Computed values

- HfZr2TiN4 (space group Fmmm): HSEsol (remark: doubtful: it includes the strain energy of another functional's geometry) energy relative to the Pmmm ordering -9.309 meV per atom
- AsSb (space group C2/m): HSE12s electronic density of states near the Fermi level (within about 0.2 eV) 0.050 states/eV per atom
- La2YScO6 (space group P-6m2), -3% uniaxial strain along [0001]: PET-OMat-S (machine-learned potential) strain energy 16.60 meV per atom, stress along the uniaxial loading direction (positive for tension) -8.991 GPa
- C10F8 (space group P21/c): rVV10 (remark: without LO-TO splitting) ω_max(Γ) 1628 cm⁻¹
- MgTa2B6 (space group P6/mmm): PET-OMat-S (machine-learned potential) bulk modulus B0 245 GPa
- Mg3Y3PtCu2 (space group P-62m): SevenNet-l3i5 (machine-learned potential) heat of formation -0.47 eV/atom
- Mg2CdZnS4 (space group P1): HSE energy relative to the R3m ordering -9.584 meV per atom
- wurtzite-stannite Cu2CdGeS4 (space group Pmn21), -1.6% uniaxial strain along [001]: sX-LDA theoretical direct band gap 1.842 eV [lab value: unstrained Cu2CdGeS4 (orthorhombic wurtzite-like, Pmn21): band gap 2.05 eV (quoted from earlier experiment)]
- ZrGeO4 (space group P4/nbm), +1% biaxial strain in the (001) plane: r²SCAN average volume per atom 10.5 Å3/atom [lab value: unstrained ZrGeO4 (I41/a): volume 10.41 Å³/atom (diffraction)]
- NbWMoCo5 (space group Amm2): r²SCAN (remark: doubtful) average volume per atom 12.5 Å3/atom
- ScGaF6 (space group R-3): r²SCAN density 3.581 g/cm³, c lattice constant 13.63 Å, average Sc-site bond length (6 nearest neighbors) 2.024 Å
- Ga3Se2S (space group P3m1), +0.75% biaxial strain in the (0001) plane: rev-vdW-DF2 hole eff. mass (directional harmonic avg.) 0.212 m_0, strain energy 0.809 meV per atom, mean in-plane stress σ∥ (positive = tensile) 0.825 GPa